First-principles data

orthorhombic Te1 Zr5 in Cmmm, no. 65, under an applied pressure of 8 GPa
functional: DFT (PBEsol)
softest optical mode frequency at q = 0 (negative if unstable): 29.53 1/cm

monoclinic tantala in C2/m, no. 12, under an applied pressure of 6 GPa
functional: hybrid DFT (HSE06)
calculated E_g (direct): 3.629 eV
observed: Ta2O5 (Amm2) at ambient pressure: band gap = 4.0 eV (powder, diffuse reflectance)

orthorhombic ordered Ti0.25Hf0.75B in Pmm2, no. 25
functional: DFT (PBEsol)
average volume per atom: 12 Å3/atom

monoclinic Br2 Cd1 O2 Sr2 in C2/m, no. 12
functional: hybrid DFT (HSE06)
calculated E_g (direct): 4.696 eV
direction-averaged hole mass m_h (harmonic mean): 1.917 m_0

Ge3SeTe2 in P3m1, +2.4% biaxial strain in the (0001) plane
functional: DFT (r2SCAN)
calculated energy gap: 0.8 eV

orthorhombic Hf1 V1 W2 in Cmmm, no. 65
functional: hybrid DFT (HSE06)
remark: without LO-TO splitting
highest phonon wavenumber at q = 0 (without LO–TO splitting): 253 1/cm

AgCuAl in P-3m1
functional: SevenNet-0 (machine-learned potential)
average volume per atom: 15 Å3/atom

tetragonal Cu1 Ni2 Zr1 in P4/mmm, no. 123, in the TiNi2Cu lattice
functional: DFT (LDA)
calculated energy gap: 0.0 eV

Sn2Pb2CGe3 in Pmm2
functional: DFT (LDA)
N(E) within ~0.2 eV of E_F: 0.142 states/eV per atom
arithmetic mean of the Voigt and Reuss shear moduli: 32.99 GPa
polycrystalline Young's modulus (Hill): 83.97 GPa
Poisson's ratio from the Hill-averaged bulk and shear moduli: 0.273
longitudinal sound velocity v_l (polycrystalline): 3.784 km/s
isotropic aggregate V_S: 2.116 km/s

SrZn2Bi2 in P-3m1
functional: DFT (r2SCAN)
ΔE_f: -0.4 eV/atom

hexagonal Al1 C2 Hf5 in P-6m2, no. 187
functional: PET-OMAD-S (machine-learned potential)
ΔE_f: -0.6 eV/atom

monoclinic Mn1 Ta1 Te4 in P2/m, no. 10
functional: rVV10
net spin moment: 0.6 μB per atom

trigonal O8 Pd1 Sr1 V2 in P-3, no. 147
functional: DFT (r2SCAN)
lattice parameter a: 5.131 Å
length of lattice vector c: 7.038 Å
mass density: 4.386 g cm⁻³
average nearest-neighbor distance ⟨d_NN⟩: 1.809 Å

L12 Fe3Ge, (001) biaxial strain, ε = +1.6%
functional: hybrid DFT (HSE06)
net spin moment: 2.1 μB per atom
observed: unstrained Fe3Ge (cubic L1_2 (ε1), Pm-3m): saturation moment per atom = 1.65 μB (0 K)

tetragonal Hf2 Ru1 Ta2 in I4/mmm, no. 139
functional: BLYP
average volume per atom: 20 Å3/atom

tetragonal Au2 B2 Ba1 in I4/mmm, no. 139
functional: DFT (PBEsol)
remark: without LO-TO splitting
highest phonon wavenumber at q = 0 (without LO–TO splitting): 438 1/cm

monoclinic B3 Ca4 La1 O10 in Cm, no. 8, under an applied pressure of 10 GPa
functional: DFT (r2SCAN)
calculated E_g (direct): 5.359 eV

TiS in P-6m2, +2.25% shear strain between [1-100] and [0001]
functional: MACE-MPA-0 (machine-learned potential)
remark: without LO-TO splitting
highest phonon wavenumber at q = 0 (without LO–TO splitting): 305 1/cm

rhombohedral Au2 Mg3 in R-3m, no. 166
functional: DFT (r2SCAN)
remark: without LO-TO splitting
highest phonon wavenumber at q = 0 (without LO–TO splitting): 254 1/cm

cubic K1 Li1 O1 in F-43m, no. 216
functional: MACE-MPA-0+D3(BJ) (machine-learned potential)
remark: without LO-TO splitting
highest phonon wavenumber at q = 0 (without LO–TO splitting): 306 1/cm

monoclinic ordered ZnS0.4Se0.2Te0.4 in Cm, no. 8, (001) biaxial strain, ε = -2%
functional: Stillinger-Weber (force field)
average volume per atom: 23 Å3/atom

tetragonal Cu1 Ga1 Sc1 Ti1 in P4mm, no. 99
functional: HSE12
N(E) within ~0.2 eV of E_F: 0.467 states/eV per atom
average electron speed at the Fermi level: 3.434 10⁵ m/s

orthorhombic C2 Cu1 La1 in Amm2, no. 38
functional: PET-OMat-S (machine-learned potential)
remark: without LO-TO splitting
highest phonon wavenumber at q = 0 (without LO–TO splitting): 1405 1/cm

ZrAuIn in P63/mmc
functional: DFT (PBEsol)
B_0: 125 GPa

cubic Ba2 Mg1 O6 Se1 in Fm-3m, no. 225
functional: RPA@r2SCAN
ΔE_f: -2.3 eV/atom

In2Al5Sb7 in R3m
functional: DFT (r2SCAN)
calculated E_g (direct): 0.975 eV

Y6Al2N in Fm-3m
functional: SevenNet-l3i5 (machine-learned potential)
remark: without LO-TO splitting
highest phonon wavenumber at q = 0 (without LO–TO splitting): 352 1/cm

monoclinic ordered Ca2Pd2Zn0.5Hg0.5 in C2/m, no. 12
functional: DFT (PBEsol)
N(E) within ~0.2 eV of E_F: 0.424 states/eV per atom
arithmetic mean of the Voigt and Reuss shear moduli: 28.16 GPa
polycrystalline Young's modulus (Hill): 74.59 GPa
Poisson's ratio from the Hill-averaged bulk and shear moduli: 0.324
longitudinal sound velocity v_l (polycrystalline): 4.040 km/s
isotropic aggregate V_S: 2.060 km/s

tetragonal F2 Fe2 O1 Se2 Sr2 in I4/mmm, no. 139, under an applied pressure of 12 GPa
functional: DFT (PBEsol)
softest optical mode frequency at q = 0 (negative if unstable): 108.8 1/cm

YScIrNi in F-43m
functional: DFT (PBEsol)
softest optical mode frequency at q = 0 (negative if unstable): 103.2 1/cm
λ_e-ph: 0.215
electron mean free path at 300 K: 12.52 nm

tetragonal gallium(III) arsenide in P42/mnm, no. 136, (001) biaxial strain, ε = +3.6%
functional: SCAN+rVV10
calculated energy gap: 0.2 eV
observed: unstrained GaAs (F-43m): band gap = 1.4 eV (300 K)

triclinic ordered Mo0.5W0.5C in P-1, no. 2
functional: DFT (PBEsol)
average volume per atom: 11 Å3/atom